Within GGA-PBE, the (010) monoclinic MoGeSi surface (P2_1/m) (6.8 Å film) is found to have a density of states within about 0.2 eV of the Fermi level of 0.369 states/eV per atom.
the (001) orthorhombic CrGeTe2 surface (Pnnm) (4.0 Å film) was studied in GGA-PBEsol, where its mean distance to the nearest neighbour equals 2.711 Å, its distance between the film's outermost nuclei equals 2.062 Å and its shortest distance between two atoms equals 2.703 Å.
wurtzite aluminum phosphide (P6_3mc) was studied in GGA-PBE, where its static dielectric constant equals 10.5. Experimentally, AlP (zincblende, F-43m) has a static permittivity of 9.8.
A nanosheet of monoclinic Bi2In2As3Br3 (Cm) (1 layer) was studied in r2SCAN+D4 (remark: doubtful), where its ionization potential equals 5.43 eV.
tetragonal niobium phosphide (I4_1md) was studied in PET-MAD-S 1.6 (machine-learned potential), where its elastic constant C44 equals 98.09 GPa, its Poisson's ratio (Hill average) equals 0.256, its longitudinal speed of sound in a polycrystal equals 6.831 km/s, its transverse speed of sound in a polycrystal equals 3.913 km/s and its elastic Debye temperature equals 513.8 K. When NbP (I41md) is measured, the C44 is 109 GPa (tetragonal non-centrosymmetric, single crystal, 77 K, ultrasound pulse-echo).
N on the C site (site 1 of 2) in orthorhombic Si7C4Ge3 (Imm2) (25% N) was studied in GGA-PBEsol, where its density of states within about 0.4 eV of the Fermi level equals 0.219 states/eV per atom.
orthorhombic PtPdZn2 (Pmmm) was studied in GGA-PBEsol, where its density of states within about 0.2 eV of the Fermi level equals 0.197 states/eV per atom, its mean Fermi velocity equals 10.49 10⁵ m/s, its shear modulus (Hill average) equals 69.23 GPa and its Young's modulus (Hill average) equals 185.2 GPa.
BaLu2Zr (P-6m2) was studied in GGA-PBEsol, where its calculated band gap equals 0.00 eV.